DFT results

formula; space group; method; remark; calculated electronic band gap [eV]; experiment
CsO3Pa; Pm-3m, cubic; PBE; -; 2.86; -
KMgSb; P4/nmm; DD-r2SCANH with spin-orbit coupling; -; 2.19; -
BiClCs4; I41/amd, tetragonal; HSE06; -; 0.59; -
F6Tl2Zr; P-3m1, trigonal; HSE06; -; 6.04; -
BaSrYNbO6; F-43m; GW (G₀W₀@r2SCAN); -; 4.97; -
B2Ba2CdO6; C2/m, monoclinic; r2SCANh; -; 4.89; -
erbium tribromide; R-3, rhombohedral; HSE06; 4f levels left out; 5.00; -
Ag5Se4Tl3; Pm, monoclinic; PBE; -; 0.52; -
magnesium boronitride; P63/m, hexagonal; HSE06; -; 3.20; -
GeMnO4; I41md, tetragonal; HSE06; -; 2.46; -
K2O5SiZr; P63/mmc, hexagonal; r²SCAN; -; 4.18; -
CsTaCl6; C2/c; DD-r2SCANH with spin-orbit coupling; -; 5.31; -
Ag3CsO2; P-3m1, trigonal; HSE06; -; 2.57; -
tetragonal CsAuBr3 perovskite; I4/mmm; HSE06; -; 1.05; band gap 1.6 eV (optical measurement)
SbSe4Tl3; I-43m, cubic; r2SCAN+rVV10; -; 0.65; -
LiO4TiV; Pmc21, orthorhombic; r²SCAN; -; 0.46; -